Calculated properties

Experimentally, unstrained MnO2 (P42/mnm) has a volume of 9.25 Å³/atom (diffraction). Calculations on β-MnO2 (-1% biaxial strain in the (100) plane) with PBE yield a cell volume per atom of 9 Å3/atom. Calculations on AgCd2CCl [Imma] (Cm order) with PBE+D3(BJ) (remark: doubtful: it includes the strain energy of another functional's geometry) yield an energy relative to the P4mm ordering of -9.518 meV atom⁻¹. With PBE, we obtain for Sc3InN4 [C2/m] (+1.5% biaxial strain in the (001) plane) an electron band mass of 0.53 m₀. Calculations on AlGaPAs [Pm] with HSE06@PBE yield a calculated minimum direct energy gap of 2.099 eV. With PBE, we obtain for Ni3Au5 [P4mm] a magnetic moment of 0.1 μB/atom. Calculations on monoclinic CaZnCl4 [P2/m] with r²SCAN (remark: doubtful: it includes the strain energy of another functional's geometry) yield a ΔHf of -2.0 eV per atom. In experiments on KMgSb (P4/nmm), the volume is 31.65 Å³/atom (diffraction). Calculations on tetragonal KMgSb [P4/nmm] with r²SCAN yield a cell volume per atom of 32 Å3/atom. With HSE06, we obtain for monoclinic TaVO5 [P2/m] (at 10 GPa) a calculated band gap of 1.6 eV. Calculations on Cd2SiMoO7 [Cm] (-1% uniaxial strain along [010]) with PBEsol yield an energy relative to the unstrained structure of 0.267 meV atom⁻¹ and an applied uniaxial stress (σ > 0 for tension) of -0.489 GPa. With PBE, we obtain for InAl3As4 [R3m] (+1.6% biaxial strain in the (0001) plane, other dimensions held) a calculated minimum direct energy gap of 0.642 eV. Calculations on orthorhombic CoNiGe2 [Pmn21] with BLYP yield a calculated band gap of 0.0 eV. With PET-OMAD-S (machine-learned potential), we obtain for tetragonal TaO2F [P4/mmm] (-1.5% uniaxial strain along [110]) an energy relative to the unstrained structure of 2.158 meV atom⁻¹ and an applied uniaxial stress (σ > 0 for tension) of -3.086 GPa.